{"formula": "ScNi", "case": "(110) film, approx. thickness 9 Å, Cu instead of the outermost Ni", "xc": "DFT-HSE06", "work function [eV]": 3.41}
{"formula": "C14 Laves phase LuRe2", "case": "(10-10) slab, d_slab = 4.6 Å", "xc": "DFT-r2SCAN", "work function [eV]": 3.38}
{"formula": "HfIn2", "sg": "#65", "case": "(010) slab, d_slab = 13.5 Å", "xc": "AM05", "work function [eV]": 3.63}
{"formula": "PdCu3", "sg": "I4/mmm", "case": "(100) surface, 7.4 Å film", "xc": "DFT-HSE06", "remark": "doubtful: the k-mesh, or the interpolation on it, may be too coarse", "work function [eV]": 4.59}
{"formula": "BaMgAu2", "sg": "R-3m", "case": "(11-20) surface, 14.1 Å film", "xc": "DFT-HSE06", "work function [eV]": 3.05}
{"formula": "CaNiPN", "case": "(100) film, ~7 Å thick, indexed on the ordered crystal's axes, outermost Ca replaced by Cd", "xc": "DFT-HSE06", "work function [eV]": 4.32}
{"formula": "Hf3CoGe2", "sg": "#62", "case": "(100) slab, d_slab = 10.5 Å", "xc": "DFT-HSE06", "work function [eV]": 4.15}
{"formula": "CoPt4Pd", "sg": "P4/mmm", "case": "(110) surface, 7.7 Å film", "xc": "DFT-PBEsol", "work function [eV]": 5.48}
{"formula": "MgB", "sg": "#166", "case": "(11-20) slab, d_slab = 9.4 Å", "xc": "WC", "work function [eV]": 4.01}
{"formula": "WP2", "sg": "C2/m", "case": "(110) surface, 8.7 Å film", "xc": "r²SCAN+SOC", "work function [eV]": 4.98}
{"formula": "L10 FeNi", "sg": "#123", "case": "(110) slab, d_slab = 5.2 Å", "xc": "DFT-PBEsol", "work function [eV]": 4.76}
{"formula": "Sc3GeS2", "sg": "#71", "case": "(001) slab, d_slab = 22.3 Å", "xc": "r²SCAN+SOC", "work function [eV]": 2.62}
{"formula": "CoNi2Al2", "sg": "#166", "case": "(10-11) slab, d_slab = 9.1 Å", "xc": "DFT-HSE06", "remark": "doubtful", "work function [eV]": 4.14}
{"formula": "NbRuGe", "sg": "#187", "case": "(11-20) slab, d_slab = 8.5 Å", "xc": "HSE12", "work function [eV]": 4.44}
{"formula": "LaSnSe", "sg": "#139", "case": "(100) slab, d_slab = 4.2 Å", "xc": "DFT-HSE06", "work function [eV]": 4.59}
{"formula": "Ag3Al", "sg": "#166", "case": "(11-20) slab, d_slab = 7.2 Å", "xc": "DFT-r2SCAN", "work function [eV]": 4.26}
{"formula": "Mo3MnGa2C2", "sg": "P3m1", "case": "(11-20) surface, 7.5 Å film", "xc": "DFT-PBEsol", "work function [eV]": 4.14}
{"formula": "CoNi3Al3", "sg": "#44", "case": "(100) slab, d_slab = 6.6 Å", "xc": "r²SCAN+rVV10", "work function [eV]": 4.41}
{"formula": "Ti2PtSi2", "sg": "#127", "case": "(100) slab, d_slab = 15.4 Å", "xc": "WC", "work function [eV]": 3.73}
{"formula": "LaAuZn2In", "sg": "#119", "case": "(100) slab, d_slab = 8.7 Å", "xc": "r²SCAN+D4+SOC", "work function [eV]": 3.81}
{"formula": "TaNb2W3", "sg": "#123", "case": "(110) slab, d_slab = 9.1 Å", "xc": "DFT-r2SCAN", "work function [eV]": 4.72}
{"formula": "Ti2TaNi2Al5", "sg": "#127", "case": "(101) slab, d_slab = 3.6 Å", "xc": "DFT-r2SCAN", "work function [eV]": 4.06}
{"formula": "ScAlN2", "case": "(001) film, about 8 Å thick ({100} on the underlying cubic axes), with Y for the outermost Sc", "xc": "DFT-PBEsol", "work function [eV]": 2.08}
{"formula": "ScZrNi2", "sg": "#225", "case": "(110) slab, d_slab = 8.9 Å", "xc": "DFT-r2SCAN", "work function [eV]": 3.55}
{"formula": "Co4Pt", "sg": "I4/m", "case": "(110) surface, 8.0 Å film", "xc": "DFT-PBEsol", "work function [eV]": 4.31}
{"formula": "WRuNiSi3", "sg": "#160", "case": "(11-20) slab, d_slab = 7.8 Å", "xc": "DFT (LDA)", "work function [eV]": 5.02}
{"formula": "1T-PdSe2", "sg": "#164", "case": "(11-20) slab, d_slab = 9.4 Å", "xc": "HISS", "work function [eV]": 5.17, "experiment": "PdSe2 (puckered pentagonal layered, Pbca): work function 4.88 eV (film, 20 layers, Kelvin probe force microscopy)"}
{"formula": "MgScRhPd", "sg": "#216", "case": "(110) slab, d_slab = 11.2 Å", "xc": "HISS", "work function [eV]": 4.04}
{"formula": "V2Pt3S3Se7", "case": "Vac_Pt^× defect (site 2 of 3) in a sheet, 30-site supercell", "xc": "DFT-PBEsol", "remark": "doubtful: it relaxed to a cell whose proportions differ from the given one's by over 8%", "work function [eV]": 4.88}
{"formula": "TbNi2P2", "sg": "I4/mmm", "case": "(100) surface, 3.8 Å film", "xc": "DFT-PBEsol", "work function [eV]": 3.90}
{"formula": "CaIrNiP2", "sg": "I-4m2", "case": "(100) surface, 3.9 Å film", "xc": "TM", "work function [eV]": 3.84}
{"formula": "Hf2CrN3", "sg": "#71", "case": "(001) slab, d_slab = 9.2 Å", "xc": "DFT-r2SCAN", "work function [eV]": 3.77}